Calculated properties

## Ta3AlC in Pm-3m
LAK results
heat of formation: -0.14 eV per atom

## W4Nb in R-3m
PBEsol results
resistivity–mean free path product in the basal plane: 9.198 10⁻¹⁶ Ω m²
ρ0λ along c: 8.344 10⁻¹⁶ Ω m²
VRH Poisson's ratio: 0.300
speed of sound (longitudinal, polycrystalline): 5.255 km/s
polycrystalline transverse sound velocity: 2.810 km/s
θD^el: 370.9 K

## LaScO3 in P-6m2
PBE results
softest optical mode frequency at q = 0 (negative if unstable): 85.10 1/cm

## HfTa3C4 in P4/mmm
r²SCAN results
DOS within ~0.2 eV of EF: 0.295 states/eV per atom
GH: 219.8 GPa
modulus of elasticity (Hill average): 534.1 GPa
c11: 589.2 GPa
c12: 206.9 GPa
c13: 142.0 GPa

## hcp Mg in P63/mmc, +1.5% biaxial strain in the (0001) plane
PBE+D3 results
resistivity–mean free path product in the basal plane: 9.714 10⁻¹⁶ Ω m²
ρ0λ along c: 9.241 10⁻¹⁶ Ω m²
mean in-plane stress (negative in compression): 1.200 GPa

## B3 ZnO, +1.5% biaxial strain in the (001) plane
SCAN results
strain energy: 2.176 meV/atom
mean in-plane stress (negative in compression): 1.745 GPa

## wurtzite InSb in P63mc, started as Cmc21
PET-OMAD-S (machine-learned potential) results
GH: 19.27 GPa
modulus of elasticity (Hill average): 50.66 GPa
energy relative to zinc blende: 4.50 meV/atom
VRH Poisson's ratio: 0.315
empirically estimated Vickers hardness: 2.910 GPa
speed of sound (longitudinal, polycrystalline): 3.542 km/s
measured: InSb (F-43m): shear modulus 23 GPa (isotropic average), Poisson's ratio 0.298 (isotropic average of measured elastic constants), longitudinal speed of sound 3.7 km/s; InSb (zinc blende, F-43m): microindentation hardness 225 kgf/mm² (20 g load, PMT-3 microhardness tester); InSb (zincblende, F-43m): Young's modulus 61.9 GPa (isotropic polycrystal average)

## TlBiTe2 in C2/m
PBEsol results
θD^el: 163.2 K

## cubic diamond (C)
PBEsol results
lattice parameter a: 3.551 angstrom
crystal density: 3.563 g/cm^3
mean distance to the closest neighbouring atom: 1.538 angstrom
minimum first-shell distance around C: 1.538 angstrom
maximum first-shell C–neighbour separation r_max: 1.538 angstrom
measured: a = 3.56 Å (diamond), density 3.52 g/cm³ (diamond, 300 K)

## GaAl2PSb2 in P3m1, on the lattice of GaAl2PAs2
LDA results
DOS within ~0.2 eV of EF: 0.054 states/eV per atom

## TiSiN in I-4m2
RPBE results
DOS within ~0.2 eV of EF: 0.749 states/eV per atom

## LiNi2Sn in Fm-3m
r²SCAN results
heat of formation: -0.25 eV per atom

## β-brass (CuZn) in Pm-3m
MACE-MPA-0 (machine-learned potential) results
volume per atom: 13.0 A^3/atom
measured: volume 12.77 Å³/atom (diffraction)

## GaBP2 in P-4m2
PBEsol results
θD^el: 617.8 K

## zinc-blende BP, +2.25% shear strain between [110] and [001]
optB88-vdW results
remark: doubtful
electron effective mass m*: 0.33 mₑ
measured: unstrained BP (zincblende, F-43m): electron mass 0.67 m_e (300 K)

## antifluorite Na2S in Fm-3m
B3LYP results
calculated smallest direct gap: 3.980 eV

## HfSiC2 in P3m1
PBE results
heat of formation: -0.08 eV per atom

## SrMg2N2 in P-3m1
B3LYP results
calculated Eg: 3.55 eV

## NaCl-type BaSe, -1.5% uniaxial strain along [110], other dimensions held
vdW-DF-C09 results
directional harmonic mean hole mass ⟨1/mh*⟩⁻¹: 0.508 mₑ
strain energy: 1.868 meV/atom
σ (uniaxial, tension positive): -1.147 GPa

## hcp Y in P63/mmc
r²SCAN results
remark: without LO-TO splitting
highest Γ-point phonon frequency: 158 1/cm

## B32 LiZn
PBEsol results
DOS within ~0.2 eV of EF: 0.304 states/eV per atom
average band velocity magnitude at EF: 10.16 10⁵ m/s
Drude plasma energy ħω_p averaged over directions: 7.919 eV
product of resistivity and electron mean free path, averaged over directions: 8.403 10⁻¹⁶ Ω m²

## BAlP2 in P3m1
PBEsol results
crystal density: 2.623 g/cm^3
mean distance to the closest neighbouring atom: 2.080 angstrom
lattice parameter a: 3.488 angstrom
c: 5.992 angstrom
average nearest-neighbor distance at the 4-coordinate B site: 2.072 angstrom

## B3 BeTe
PBEsol results
calculated smallest direct gap: 3.588 eV
measured: smallest direct gap 4.2 eV

## hcp Sc in P63/mmc
PBEsol results
volume per atom: 23.6 A^3/atom
measured: volume 25.00 Å³/atom (diffraction)

## TiCu2Al in Fm-3m, at 8 GPa
r²SCAN results
DOS within ~0.2 eV of EF: 0.388 states/eV per atom
average band velocity magnitude at EF: 5.371 10⁵ m/s

## half-Heusler HfPtGe
PBEsol results
electron effective mass m*: 0.99 mₑ

## SiC in P3m1, +2% uniaxial strain along [1-100]
PBEsol results
strain energy: 5.818 meV/atom
σ (uniaxial, tension positive): 8.681 GPa

## Ga in Cmce, at 10 GPa
r²SCAN results
softest optical mode frequency at q = 0 (negative if unstable): 84.66 1/cm

## SnSiO4 in I-4, -3.6% uniaxial strain along [001]
LDA results
electron effective mass m*: 0.59 mₑ

## IrAl2 in P4/mmm
r²SCAN results
resistivity–mean free path product in the basal plane: 10.67 10⁻¹⁶ Ω m²
ρ0λ along c: 15.92 10⁻¹⁶ Ω m²

## CdAs2O6 in P-31m, +2.25% uniaxial strain along [0001], other dimensions held
HSE06@PBE results
calculated Eg: 3.80 eV

## Ni3Si in Pm-3m, -0.8% uniaxial strain along [110]
LDA results
remark: doubtful
DOS within ~0.2 eV of EF: 0.438 states/eV per atom